{"compound": "HfVN2", "space_group": "P4/mmm", "system": "spins ferromagnetic", "method": "PBEsol", "remark": "doubtful", "maximum site-projected spin moment [μB]": 0.830}
{"compound": "wurtzite GaSb", "space_group": "P63mc", "system": "on the lattice of AlSb", "method": "PBE", "stiffness matrix element C44 [GPa]": 23.29, "VRH Poisson's ratio": 0.230, "polycrystalline longitudinal elastic wave velocity vl [km s⁻¹]": 3.907, "polycrystalline shear wave velocity [km s⁻¹]": 2.312, "Debye temperature from elastic constants [K]": 244.8, "expt.": "unstrained GaSb (F-43m): Poisson's ratio 0.248 (isotropic average of measured elastic constants), longitudinal speed of sound 4.3 km/s, transverse speed of sound 2.52 km/s; unstrained GaSb (zincblende, F-43m): Debye temperature 266.1 K (from elastic constants, referred to 0 K)"}
{"compound": "Hg2SeTe", "space_group": "P-4m2, No. 115", "system": "under +3.6% shear between [110] and [001]", "method": "r2SCAN", "calculated energy gap [eV]": 0.00}
{"compound": "MnCoLa2O6", "space_group": "Fm-3m, No. 225", "method": "PBE", "remark": "doubtful", "density of states within about 0.2 eV of the Fermi energy [states/eV per atom]": 0.185, "degree of spin polarisation around EF [%]": 20.26}
{"compound": "Pb2ZrTiO6", "space_group": "Pmm2", "system": "+1% biaxial strain in the (001) plane", "method": "HSE03", "calculated lowest direct bandgap [eV]": 3.388}
{"compound": "InSc2YN4", "space_group": "I4/mmm, No. 139", "system": "in the YSc2GaN4 lattice", "method": "r2SCAN+SOC", "calculated lowest direct bandgap [eV]": 0.997}
{"compound": "PbCdH4", "space_group": "P4/mmm", "system": "at 6 GPa", "method": "PBEsol", "density of states within about 0.2 eV of the Fermi energy [states/eV per atom]": 0.105}
{"compound": "Si5C3", "space_group": "P-43m, No. 215", "method": "r2SCAN", "mean atomic volume [A^3/atom]": 12.5}